Calculated properties

According to HSE12, a film with its surfaces parallel to the (110) planes of Sc2PdCu2 (roughly 12 angstroms thick, using the ordered phase's crystallographic axes, outermost copper atoms replaced by silver) has a workfunction of 4.02 eV.
According to HSE06, a 2D sheet of CoSeS in #156 (N = 2 layers) (remark: doubtful) has a workfunction of 5.92 eV.
According to r2SCAN+SOC, the (1 0 0) surface of BaIr2BAs in #107 (9.9 Å thick layer) has a workfunction of 3.68 eV.
According to HISS, the (0 0 1) surface of V2WSi6 in #21 (19.1 Å thick layer) has a workfunction of 4.35 eV.
At the GGA-PBEsol level, the (0 1 0) surface of VWAsP in #31 (5.7 Å thick layer) shows a workfunction of 4.92 eV.
At the r²SCAN level, the (001) surface of ScPtGe in Pnma (14.8 Å film) shows a workfunction of 3.50 eV.
At the HSE03 level, a (111) film of EuPd3 (about 7 Å thick, with La for the outermost Eu) shows a workfunction of 3.50 eV.
According to r²SCAN, the (100) surface of TiTa8 in I4/mmm (19.6 Å film) has a workfunction of 3.81 eV.
According to GGA-PBEsol, the (1 0 0) surface of Au3In4Sn2 in #119 (4.6 Å thick layer) has a workfunction of 4.19 eV.
At the HSEsol level, the (11-20) surface of BaGa in #194 (8.4 Å thick layer) shows a workfunction of 2.79 eV.
At the vdW-DF2 level, the (010) surface of Pd5Se in C2/m (8.7 Å film) shows a workfunction of 5.36 eV.
At the r2SCAN+SOC level, the (11-20) surface of CaAu2AgAl2 in P-3m1 (11.1 Å film) shows a workfunction of 4.26 eV.
At the r²SCAN level, a film with its surfaces parallel to the (010) planes of GdSi (~8 Å thick, outermost Gd replaced by La) shows a workfunction of 2.39 eV.
According to vdW-DF3-opt1, the (0001) surface of D024 TiPt3 in P63/mmc (11.2 Å film) has a workfunction of 5.47 eV. When TiPt3 (Pm-3m) is measured, the work function is 5.02 eV (single crystal, (111) face, ultraviolet photoelectron spectroscopy).
According to r²SCAN, the (0001) surface of Sn2Se3 in #167 (9.7 Å thick layer) has a workfunction of 4.77 eV.
According to r2SCAN-L, the (0 1 0) surface of Hf2Ni2GaBi in #122 (8.5 Å thick layer) has a workfunction of 3.97 eV.
According to r²SCAN, a sheet of NbMo2Se4Te2 has a workfunction of 5.27 eV.
According to HSEsol, a (10-10) film of Y2RhGa3 (about 14 Å thick (on the ordered crystal's own axes), with In for the outermost Ga) has a workfunction of 3.35 eV.
At the vdW-DF3-opt2 level, the (001) surface of Ni4CuSe8 in F-43m (14.8 Å film) shows a workfunction of 5.40 eV.
According to GGA-PBEsol, the (0 0 1) surface of Cr4AlTe8 in #216 (16.6 Å thick layer) has a workfunction of 4.87 eV.
At the GGA-PBEsol level, the (110) surface of Zr5Rh4Cu in P4/mmm (4.6 Å film) shows a workfunction of 3.83 eV.
At the HISS level, the (1 1 0) surface of NiCu3 in #123 (3.5 Å thick layer) shows a workfunction of 4.52 eV.
At the r2SCAN+D3(BJ)-ATM+SOC level, the (1 1 0) surface of TaCu5 in #123 (5.7 Å thick layer) shows a workfunction of 4.45 eV.
According to HSE06, the (0 0 1) surface of Y4CoPd in #15 (7.6 Å thick layer) has a workfunction of 2.92 eV.
According to r²SCAN, the (11-20) surface of SrLaAg2Ge2 in #164 (6.8 Å thick layer) has a workfunction of 3.73 eV.
According to optB88-vdW, the (0 1 0) surface of WP2 in #12 (6.3 Å thick layer) has a workfunction of 5.12 eV.
At the vdW-DF3-opt2 level, the (010) surface of LaNiAu2 in Cmcm (14.6 Å film) shows a workfunction of 3.06 eV.
According to optB88-vdW, the (010) surface of Sr3In4Ga2 in C2/m (4.9 Å film) has a workfunction of 3.45 eV.
According to r²SCAN, the (0 0 1) surface of Ta3Au2 in #139 (15.2 Å thick layer) has a workfunction of 4.92 eV.
According to GGA-PBEsol, the (1 1 0) surface of Hf2CuGe in #11 (9.0 Å thick layer) has a workfunction of 4.78 eV.
According to r²SCAN, the (10-10) surface of Mn3Cu4Ge2 in P-62m (17.9 Å film) has a workfunction of 4.35 eV.
According to LDA, the (1 0 0) surface of Zr8Cu in #139 (18.9 Å thick layer) has a workfunction of 3.70 eV.